DFT results

Al4PAs3 in Amm2 | PET-OMat-S+D3(BJ) (machine-learned potential) | volume: 22.1 Å³/atom
Hf2ZrTiSi4 in Pm, +0.8% (010) biaxial strain | PBE | volume: 17.0 Å³/atom
Cd3Ga2O6 in R3m | PBEsol | volume: 13.2 Å³/atom
Co2Ni2Cu4Al7 in P3m1, -2.4% (0001) biaxial strain | PBE | volume: 13.7 Å³/atom
Ba2TiSnO6 in P4/mmm, uniaxially strained by +3% along [001] | PBE | volume: 14.0 Å³/atom
Sb in Pm-3m, at 0.5 GPa | PET-OMat-S (machine-learned potential) | volume: 29.3 Å³/atom [measured: Sb (Pm-3m) at ambient pressure: volume 31.55 Å³/atom (diffraction)]
Pb2SSe in Pmmm | LAK | volume: 29.7 Å³/atom
TaNbC in P3m1 | r2SCAN | volume: 14.0 Å³/atom
Y2AlN3 in Immm | PET-MAD-S 1.6 (machine-learned potential) | volume: 12.7 Å³/atom
Be4TiV in F-43m, +2.4% (110) biaxial strain | PBEsol | volume: 10.7 Å³/atom
GeZr3O8 in Pmm2 | PBE | volume: 11.5 Å³/atom [measured: GeZr3O8 (I-42m): volume 10.91 Å³/atom (diffraction)]
ThHf2O6 in P-31m | SevenNet-0 (machine-learned potential) | volume: 14.2 Å³/atom
TaWAs2Cl2 in P-6m2, at 8 GPa | optB88-vdW | volume: 17.5 Å³/atom
In4PAs2Sb in Cm | PBE | volume: 30.7 Å³/atom
T2-Mo5B2Si | PBEsol | volume: 12.4 Å³/atom [measured: volume 12.46 Å³/atom (diffraction)]
Mg3ZnS4 in C2/m, -1.2% (010) biaxial strain | PBEsol | volume: 16.7 Å³/atom